In the lab, SiO2 (P6222) shows a volume of 13.23 Å³/atom (diffraction). Within PBE, beta-quartz SiO2 is found to have a V/N of 14.0 Å^3/atom.

In experiments on unstrained MgF2 (P42/mnm), the refractive index is 1.39 (at 633 nm). In experiments on unstrained MgF2 (rutile, P42/mnm), the electronic permittivity is 1.91. Within PBE, rutile MgF2 (No. 136) (+1.6% uniaxial deformation along [110]) is found to have a lowest zone-center optical phonon frequency (negative if imaginary) of 95.23 cm^-1, an average electronic part of the relative permittivity of 1.968 and an orientationally averaged refractive index in the long-wavelength limit of 1.403.

Sr2AlNbO6 (No. 123) was studied in PBE, where its cell parameter a equals 3.959 Å, its c lattice constant equals 7.865 Å, its D_calc equals 5.268 g/cm^3 and its average nearest-neighbor distance equals 2.101 Å.

TaC (No. 156) was studied in PBE, where its density of states within about 0.4 eV of the Fermi energy equals 0.396 states/eV per atom.

RuCo2Ni (No. 123) was studied in PBE (remark: doubtful), where its total magnetic moment per atom equals 1.07 μB/atom.

AgInS2 (No. 39) was studied in revTPSS (remark: doubtful: it includes the strain energy of another functional's geometry), where its energy relative to the ordered I-42d structure equals 38.66 meV atom⁻¹.

NiCu (No. 221) was studied in PBE, where its total magnetic moment per atom equals 0.09 μB/atom.

Nb4SbAsBi2 (No. 7) was studied in PBE, where its calculated electronic band gap equals 0.00 eV.

SnSi3O8 (No. 12) ([100]–[010] shear strain: +4.5%) was studied in rigid-ion Morse (force field), where its energy relative to the unstrained structure equals 7.677 meV atom⁻¹ and its shear stress equals 5.983 GPa.

Li4WO4 (No. 139) was studied in MACE-MPA-0 (machine-learned potential) (remark: without LO-TO splitting), where its ω_max(Γ) equals 722 cm^-1.

PbCdI4 (P3m1) (+1.2% biaxial strain in the (0001) plane) was studied in HSEsol (remark: doubtful: the step to a band edge, which was taken from another method's bands, may not hold here), where its calculated electronic band gap equals 2.66 eV.

SnPbS2 (No. 129) (constrained to the SnPbSe2 lattice) was studied in PBEsol, where its lowest zone-center optical phonon frequency (negative if imaginary) equals -87.97 cm^-1.

Within PBE, CdZn2Te3 (No. 156) (+2% uniaxial deformation along [1-100]) (remark: doubtful) is found to have an average electronic part of the relative permittivity of 9.232 and an orientationally averaged refractive index in the long-wavelength limit of 3.038.

In experiments on GeSe (Pnma), the formation enthalpy is -50.3 kJ/mol (298.15 K, fluorine combustion calorimetry). Within r2SCAN+rVV10, rock-salt GeSe is found to have a ΔH_f of -0.17 eV per atom.

Ga2AlAs2Sb (Cm) (-2.25% uniaxial strain along [001], other dimensions held) was studied in PBE, where its average nearest-neighbor distance equals 2.497 Å, its minimum distance from Ga to its nearest neighbors equals 2.477 Å and its longest Ga–X distance (X = first-shell neighbor) equals 2.653 Å.

Cs4HfTiCl12 (R-3m) (at 8 GPa) was studied in PBEsol, where its V/N equals 22.9 Å^3/atom.